Simulation summary

Calculations on a two-dimensional structure of Se1 Sn1 with DFT-PBEsol yield a lattice constant a of 4.228 Å, a lattice constant b of 4.244 Å, a mean distance to the nearest neighbour of 2.685 Å, a height between the outermost atoms of 2.708 Å, a shortest distance from Sn to its first shell of neighbours of 2.685 Å and a longest distance from Sn to its first shell of neighbours of 3.068 Å.
Calculations on O6 Sn1 Sr2 Ti1 (Fm$\bar{3}$m, #225) with DFT-PBEsol yield an energy of formation of -2.80 eV per atom.
With PBEsol+D3, we obtain for Zn2Ge2N3Cl3 (R3) a mean electron mass of 0.21 electron masses.
Calculations on C3 Hf1 Ta1 W1 (P3m1, #156) with DFT-PBEsol yield a density of states within about 0.2 eV of the Fermi level of 0.340 states/eV per atom.
Calculations on BaCa2Sb2 (P-3m1) with DFT-PBE yield a lowest optical phonon at the zone centre (negative if imaginary) of 68.59 cm⁻¹.
With LAK, we obtain for F1 H1 Sr1 (F$\bar{4}$3m, #216) ((001) biaxial strain, ε = +0.75%) a calculated smallest direct gap of 5.050 eV.
Calculations on As2 K2 Pb1 V1 (Ibam, #72) with DFT-PBE yield a net moment of 0.21 μB per atom.
Calculations on As1 Cd1 Ge1 P1 (R3m, #160) (under uniaxial strain of -2% in the [0001] direction) with DFT-r2SCAN yield a calculated band gap of 0.00 eV.
With PBE+D3(BJ), we obtain for Bi1 S3 Sb1 (R3m, #160) a shear modulus (Hill average) of 24.86 GPa, a Young's modulus (Hill average) of 61.26 GPa, an elastic constant C11 of 97.99 GPa, an elastic constant C12 of 27.51 GPa and an elastic constant C13 of 21.24 GPa.
Calculations on Ge1 Na2 O3 (Cmc2$_1$, #36) (at a pressure of 20 GPa) with GW (G0W0@PBE) yield a calculated band gap of 5.40 eV.
With PET-OMat-S (machine-learned potential), we obtain for Co1 Ni1 Si4 (C2/m, #12) an energy of formation of -0.43 eV per atom.
Calculations on thortveitite-type Sc$_2$Si$_2$O$_7$ (+3% (001) biaxial strain, out-of-plane dimension fixed) with DFT-PBE (remark: doubtful) yield an energy relative to the unstrained cell of 21.40 meV/atom.
With DFT (LDA), we obtain for Bi2Te3 (R-3m) (-1.6% biaxial strain in the (0001) plane) a calculated band gap of 0.26 eV. Measurements on unstrained Bi2Te3 (trigonal, R-3m) find a band gap of 0.13 eV.
With DFT-PBEsol, we obtain for Cl6 Cs1 K1 Te1 (F$\bar{4}$3m, #216) (under uniaxial strain of +1% in the [110] direction) (remark: doubtful) a hole mass (harmonic mean over directions) of 2.463 m_e.
Calculations on Co3 Fe5 (C2/m, #12) ((001) biaxial strain, ε = +1.2%) with DFT-PBEsol (remark: doubtful) yield an energy relative to the unstrained cell of 3.604 meV/atom.
Calculations on GeSnSSe (R3m) with TASK (remark: doubtful: the gap is so narrow that the bands may be inverted) yield a hole mass (harmonic mean over directions) of 0.080 m_e.
With DFT (LDA), we obtain for Ge1 Mg4 O12 Si2 Sn1 (P1, #1) ((100) biaxial strain, ε = -1%) a mean electron mass of 0.46 electron masses.
Calculations on La1 Nd1 O3 (P3m1, #156) ((0001) biaxial strain, ε = -1.6%) with DFT (LDA) yield a volume of 14.7 Å³ per atom.
With DFT-PBE, we obtain for NiCu2Zn (P4/mmm) (+0.8% uniaxial strain along [110]) a density of states within about 0.2 eV of the Fermi level of 0.287 states/eV per atom, a mean Fermi velocity of 6.299 10⁵ m/s, an energy relative to the unstrained cell of 0.321 meV/atom and a uniaxial stress, positive in tension of 1.322 GPa.
With DFT (LDA), we obtain for Fe1 La1 O3 (P3m1, #156) (remark: doubtful: it includes the strain energy of another functional's geometry) an energy of formation of -2.22 eV per atom. Experimentally, Fe1 La1 O3 (Pnma) has a formation enthalpy of -1374 kJ/mol (298 K).
Calculations on In1 Sb1 (F$\bar{4}$3m, #216) (in the GaSb lattice) with DFT-PBE yield a Poisson's ratio (Hill average) of 0.400, a longitudinal speed of sound in a polycrystal of 4.107 km/s, a transverse speed of sound in a polycrystal of 1.675 km/s and an elastic Debye temperature of 181.8 K. When unstrained In1 Sb1 (F-43m) is measured, the Poisson's ratio is 0.298 (isotropic average of measured elastic constants), the longitudinal speed of sound is 3.7 km/s and the transverse speed of sound is 1.91 km/s (293 K). When unstrained In1 Sb1 (zincblende, F-43m) is measured, the Debye temperature is 203 K (300 K).
With HSE06@PBE, we obtain for Ag1 Cl6 Cs2 Y1 (Fm$\bar{3}$m, #225) a calculated band gap of 5.48 eV.
Calculations on Ba1 O6 Pb2 Sr1 (P4/mmm, #123) with DFT-PBE yield a shear modulus (Hill average) of 53.53 GPa, a Young's modulus (Hill average) of 136.4 GPa, an elastic constant C11 of 205.5 GPa, an elastic constant C12 of 49.27 GPa, an elastic constant C13 of 47.73 GPa and an elastic constant C33 of 206.1 GPa.
With DFT-PBE, we obtain for C1 V1 (P$\bar{6}$m2, #187) (+2% (0001) biaxial strain, out-of-plane dimension fixed) a density of states within about 0.2 eV of the Fermi level of 0.737 states/eV per atom, a mean Fermi velocity of 2.656 10⁵ m/s, a spin polarisation near the Fermi level of -5.04 % and a largest spin moment on one atom of 0.509 μB.